Q: What does optB86b-vdW give for BaSrLa$_{2}$Au$_{4}$Sn$_{4}$ in C2/m?
A: The density of states within about 0.4 eV of the Fermi level is 0.480 states/eV per atom.

Task: estimate the DFT-r2SCAN result for CoGe$_{2}$ in Cmce (shear strain of +1.8% between the [001] and [100] directions).
Answer: density of states within about 0.4 eV of the Fermi level 0.392 states/eV per atom, energy relative to the unstrained cell 1.026 meV/atom and shear stress 1.296 GPa

Q: What does r2SCAN+rVV10 give for V$_{6}$Mo$_{3}$MnCr$_{2}$ in Cmmm (ε_[010] = +2.4%, uniaxial)?
A: The density of states within about 0.4 eV of the Fermi level is 0.747 states/eV per atom, the energy relative to the unstrained cell is 3.152 meV/atom and the uniaxial stress, positive in tension is 3.510 GPa.

Q: What does DFT-HSE06 give for GdLuCo$_{2}$Si$_{2}$ in Imma?
A: The density of states within about 0.4 eV of the Fermi level is 0.316 states/eV per atom, the spin polarisation near the Fermi level is 21.89 % and the largest spin moment on one atom is 7.204 μB.

Task: estimate the DFT-HSE06 result for CuMg$_{3}$Zn$_{2}$ in Amm2.
Answer: density of states within about 0.4 eV of the Fermi level 0.277 states/eV per atom

Q: What does r2SCAN-L give for Ru$_{2}$CuPtO$_{8}$ in Immm (-1.5% (100) biaxial strain, out-of-plane dimension fixed)?
A: The density of states within about 0.4 eV of the Fermi level is 0.618 states/eV per atom.

Task: estimate the DFT-HSE06 result for HfSc$_{3}$Ga$_{4}$Sb$_{4}$ in I4mm (lattice parameters set to HfTi$_{3}$Ga$_{4}$Sb$_{4}$ values).
Answer: density of states within about 0.4 eV of the Fermi level 0.426 states/eV per atom

Task: estimate the DFT-r2SCAN result for Fe2AgAl3 in P4/mmm.
Answer: density of states within about 0.4 eV of the Fermi level 0.665 states/eV per atom, spin polarisation near the Fermi level -57.47 % and largest spin moment on one atom 0.586 μB

Q: What does DFT-HSE06 give for HfFePt$_{2}$ in P4/mmm?
A: The density of states within about 0.4 eV of the Fermi level is 0.366 states/eV per atom, the spin polarisation near the Fermi level is -12.43 % and the largest spin moment on one atom is 3.180 μB.

Q: What does DFT-r2SCAN give for Pt4Mg3In5 in P-43m?
A: The density of states within about 0.4 eV of the Fermi level is 0.431 states/eV per atom.

Task: estimate the AM05 result for La$_{6}$AlInC$_{2}$ in Fm$\bar{3}$m.
Answer: density of states within about 0.4 eV of the Fermi level 0.801 states/eV per atom

Task: estimate the r2SCAN+SOC result for BaSr$_{3}$Zn$_{4}$In$_{4}$ in Pm.
Answer: density of states within about 0.4 eV of the Fermi level 0.503 states/eV per atom

Task: estimate the DFT (LDA) result for Sr3Li in Pm-3m.
Answer: density of states within about 0.4 eV of the Fermi level 1.056 states/eV per atom and energy of mixing from Sr and Li in the Fm-3m structure 73.66 meV/atom

Q: What does r2SCAN+rVV10 give for Ag$_{2}$CuAuGa$_{8}$ in I4/mmm?
A: The density of states within about 0.4 eV of the Fermi level is 0.286 states/eV per atom.

Task: estimate the MS-B86bl result for CoFe4 in C2/m.
Answer: density of states within about 0.4 eV of the Fermi level 0.995 states/eV per atom, spin polarisation near the Fermi level 11.88 % and largest spin moment on one atom 1.588 μB

Q: What does DFT (LDA) give for MgTaN$_{2}$ in R$\bar{3}$m?
A: The density of states within about 0.4 eV of the Fermi level is 0.278 states/eV per atom.

Q: What does DFT-HSE06 give for Ca$_{4}$SnP in P4/mmm?
A: The density of states within about 0.4 eV of the Fermi level is 0.329 states/eV per atom and the highest zone-centre vibration of the computed cell is 219.9 cm⁻¹.

Task: estimate the WC result for ZrTi$_{2}$Ag$_{3}$Zn$_{3}$In$_{3}$ in Cmm2.
Answer: density of states within about 0.4 eV of the Fermi level 0.533 states/eV per atom

In experiments on VMn2Ga (Fm-3m), the ordered moment is 1.28 μB (for Mn, with roughly 8% anti-site disorder, at 6 K, by neutron diffraction).
Q: What does DFT-PBEsol give for VMn$_{2}$Ga in I4/mmm (remark: doubtful)?
A: The density of states within about 0.4 eV of the Fermi level is 0.699 states/eV per atom, the spin polarisation near the Fermi level is -71.98 % and the largest spin moment on one atom is 1.315 μB.

Task: estimate the optB88-vdW result for HfMoZrCN$_{2}$ in Cmcm (at p = 8 GPa).
Answer: density of states within about 0.4 eV of the Fermi level 0.531 states/eV per atom

Q: What does optPBE-vdW give for tetragonal ReSn₄ in I4/mmm?
A: The density of states within about 0.4 eV of the Fermi level is 0.566 states/eV per atom.

Q: What does DFT-PBEsol give for YScHf$_{2}$Ag$_{2}$ in P$\bar{1}$?
A: The density of states within about 0.4 eV of the Fermi level is 0.860 states/eV per atom, the shear modulus (Hill average) is 31.89 GPa, the Young's modulus (Hill average) is 85.25 GPa, the highest zone-centre vibration of the computed cell is 218.3 cm⁻¹, the energy of mixing from ScHfAg and YHfAg in the Cmcm structure is 9.662 meV/atom and the Poisson's ratio (Hill average) is 0.337.

Q: What does SCAN give for ZrCuSn in P-6m2 (on the lattice of ZrCuGa)?
A: The density of states within about 0.4 eV of the Fermi level is 0.420 states/eV per atom.

Task: estimate the HISS result for HfNbNi in P4/nmm.
Answer: density of states within about 0.4 eV of the Fermi level 0.602 states/eV per atom